First-principles data

compound  space group  case  method  result  experimental value
α-V2O5  Pmmn  (100) surface, 3.5 Å film  r2SCAN+D3(BJ)  calculated band-gap energy 2.67 eV  bulk V2O5 (layered bulk V2O5, Pmmn): optical gap = 2.35 eV (optical measurement from earlier literature)
Zr2AgAl2  P4/mbm  (100) surface, 13.2 Å film  r2SCAN+SOC  density of electronic states g(E) within roughly 0.2 eV on either side of the Fermi level 0.539 states/eV per atom  -